Calculations on Ti$_{2}$Si (I4/mcm, #140) with PBEsol yield a formation energy of -0.74 eV per atom.
Calculations on Cr$_{2}$Fe$_{3}$Sn$_{3}$ (Pmmm, #47) with PBEsol yield a magnetic moment of 1.27 μB per atom.
Calculations on a two-dimensional (2D) nanosheet of ZrSnSSe$_{3}$ (uniaxial strain ε$_{yy}$ = +1%, y in-plane and ⊥ shortest lattice vector) with HSE06 yield an ionization energy of 6.48 eV.
Calculations on Li$_{2}$AgAuAs$_{4}$ (P1, #1) with PET-MAD-S 1.6 (machine-learned potential) yield a shear modulus (Hill average) of 15.79 GPa, a Young's modulus (Hill average) of 41.72 GPa, a Poisson's ratio (Hill average) of 0.321, a longitudinal speed of sound in a polycrystal of 3.104 km/s, a transverse speed of sound in a polycrystal of 1.594 km/s and an elastic Debye temperature of 193.7 K.
With r²SCAN, we obtain for Mn$_{5}$Si$_{2}$ (C2/m, #12) (remark: doubtful) a formation energy of -0.11 eV per atom.
With HSE06, we obtain for HgSbSe2I (C2/m) a formation energy of -0.31 eV per atom.
With WC, we obtain for K$_{2}$LiAs (Cmcm, #63) a theoretical band gap of 0.71 eV.
Calculations on Mg$_{2}$PbZnSe$_{4}$ (Pm, #6) with PET-OMAD-S (machine-learned potential) (remark: without LO-TO splitting) yield a highest zone-center phonon of 274 cm⁻¹.
Calculations on Hf$_{4}$NbS$_{8}$Te$_{2}$ (P3m1, #156) with LDA yield a theoretical band gap of 0.00 eV.
With BEEF-vdW, we obtain for Co3NiS6 (R-3) a density of states within about 0.2 eV of the Fermi level of 0.582 states/eV per atom.
With r²SCAN, we obtain for Pb$_{2}$SnZnSe$_{4}$ (Pm, #6) (fixed Pb$_{2}$SnZnS$_{4}$ cell) a median energy of the optical transitions of 3.957 eV.
Calculations on Ca2N2Br (C2/c) (on the lattice of Ca2N2I) with BLYP yield a density of states within about 0.2 eV of the Fermi level of 0.417 states/eV per atom.
Calculations on Zn$_{2}$SeO (P$\bar{4}$m2, #115) with HISS yield an elastic constant C33 of 108.3 GPa, an elastic constant C44 of 44.35 GPa, a Poisson's ratio (Hill average) of 0.333, a longitudinal speed of sound in a polycrystal of 5.124 km/s, a transverse speed of sound in a polycrystal of 2.563 km/s and an elastic Debye temperature of 337.4 K.
Calculations on Mg$_{4}$La$_{4}$BiAs$_{3}$O$_{2}$ (Amm2, #38) with PBEsol yield a formation energy of -1.47 eV per atom.
Calculations on In$_{8}$AlGaAs$_{10}$ (Cm, #8) ([010] axis strained uniaxially by +1%) with r²SCAN yield an energy relative to the unstrained cell of 0.710 meV/atom and a uniaxial stress, positive in tension of 0.846 GPa.
Calculations on AsS$_{2}$ (P$\bar{3}$m1, #164) with HSE06+D3(BJ) yield a density of states within about 0.2 eV of the Fermi level of 0.303 states/eV per atom and a mean Fermi velocity of 7.076 10⁵ m/s.
Calculations on ZrPd$_{5}$Ga (P4/mmm, #123) ([001] axis strained uniaxially by +1%) with PET-OMat-S (machine-learned potential) yield a volume of 16.6 Å³ per atom.
Calculations on Pt$_{2}$Ni$_{3}$Al$_{5}$ (C2/m, #12) (-1.5% biaxial strain parallel to (001)) with HSE06 yield a density of states within about 0.2 eV of the Fermi level of 0.275 states/eV per atom, an energy relative to the unstrained cell of 6.335 meV/atom and a mean in-plane stress, positive in tension of -5.459 GPa.
Calculations on LaFeO$_{3}$ (R$\bar{3}$c, #167) (90-degree spiral spin configuration) with HSE06 yield a largest spin moment on one atom of 3.928 μB. As measured, LaFeO3 (orthorhombic perovskite, Pnma) has an ordered moment of 4.6 μB (for Fe).
With r²SCAN, we obtain for Li10SiP2S12 (P42mc) a volume of 19.2 Å³ per atom.
With PBEsol, we obtain for MnFeCo$_{6}$ (Pmmm, #47) (remark: doubtful) a density of 9.311 g/cm³ and a mean distance to the nearest neighbour of 2.443 Å.
Calculations on Zn$_{3}$HfSe$_{2}$Br$_{6}$ (P2$_{1}$/c, #14) with PBEsol (remark: doubtful) yield a hole mass (harmonic mean over directions) of 1.484 m_e.
With PET-OMat-S (machine-learned potential), we obtain for Zn$_{6}$Hg$_{2}$S$_{6}$TeSe (Imm2, #44) (-1.6% biaxial strain parallel to (001)) a volume of 23.0 Å³ per atom.
With r²SCAN+rVV10, we obtain for Ba$_{2}$MnS$_{3}$ (Pnma, #62) (remark: not the ground state) a magnetic moment of 0.83 μB per atom.